{"formula": "Fe₂CoCu", "sg": "Pmmm", "xc": "PBE", "formation energy per atom [eV per atom]": 0.09}
{"formula": "RbLaO₂", "sg": "R3̄m", "xc": "PBE", "formation energy per atom [eV per atom]": -2.60}
{"formula": "In₅P₃Sb₂", "sg": "R3m", "xc": "PET-OMAD-S (machine-learned potential)", "formation energy per atom [eV per atom]": -0.10}
{"formula": "body-centered cubic Rb", "case": "substitutional Cs dopant (Cs_Rb), sublattice concentration 1/32", "xc": "SevenNet-l3i5 (machine-learned potential)", "substitution energy E_sub [eV]": 0.00}
{"formula": "NbWSi₄ (100) surface", "sg": "Cmmm", "case": "slab thickness = 9.1 Å", "xc": "r2SCAN", "remark": "doubtful: it includes the strain energy of another functional's geometry", "E_surf [J m-2]": 2.23}
{"formula": "TlBiSeTe", "sg": "R3m", "xc": "PET-MAD-S 1.6 (machine-learned potential)", "remark": "without LO-TO splitting", "top zone-centre optical mode [cm⁻¹]": 126}
{"formula": "scrutinyite-type SnO₂", "xc": "PBEsol", "cell volume per atom [Å3/atom]": 11.9, "measured": "SnO2 (P42/mnm): volume = 11.92 Å³/atom (diffraction)"}
{"formula": "CsPbBr₃ (010) surface", "sg": "Pnma", "case": "slab thickness = 4.5 Å", "xc": "LDA", "ionization potential (IP) [eV]": 6.11, "measured": "CsPbBr3 (perovskite, Pnma): ionisation energy = 5.5 eV (film, ultraviolet photoelectron spectroscopy)"}
{"formula": "TiNb₂MoN₄ (112̄0) surface", "sg": "P6̄m2", "case": "slab thickness = 4.4 Å", "xc": "PBEsol", "D(E) averaged from about 0.2 eV below to about 0.2 eV above E_F [states/eV per atom]": 0.483}
{"formula": "B20 CoSi", "sg": "P2₁3", "case": "Si-site Zn (Zn_Si), sublattice concentration 1/16", "xc": "PET-OMat-S (machine-learned potential)", "substitution energy E_sub [eV]": 1.02}
{"formula": "WMo (010) surface", "sg": "Cmmm", "case": "slab thickness = 6.7 Å", "xc": "PBE", "⟨d_NN⟩ [Å]": 2.682, "slab thickness between the outermost nuclei [Å]": 4.336, "shortest interatomic distance [Å]": 2.680}
{"formula": "PdAu", "case": "thin (112̄0)-oriented layer, t_film ≈ 7 Å, surface ∥ parent {110}_cubic", "xc": "PBE", "WF [eV]": 4.90}
{"formula": "YSc₂In₂N₅ (100) surface", "sg": "C2/m", "case": "slab thickness = 9.4 Å", "xc": "PBEsol", "WF [eV]": 5.10}
{"formula": "In₃AlP₄", "sg": "P4̄2m", "case": "Al-site Zn (Zn_Al), biaxial ε_∥ = -2.4% on (001), doping level 1/4", "xc": "LDA", "remark": "doubtful: it includes the strain energy of another functional's geometry", "substitution energy E_sub [eV]": 1.36}
{"formula": "Cd₄Te₃Se", "sg": "P4̄3m", "case": "neutral Cd interstitial (Cdᵢ), pure-element reservoirs, 32-atom supercell", "xc": "vdW-DF-C09", "remark": "doubtful: it includes the strain energy of another functional's geometry", "formation energy E_f [eV]": 1.94}
{"formula": "ScInCS", "sg": "P3m1", "case": "neutral In vacancy, 36-atom cell", "xc": "AM05", "net spin magnetic moment per cell [Bohr magnetons]": 0.950, "maximum site-projected spin moment [Bohr magnetons]": 0.090}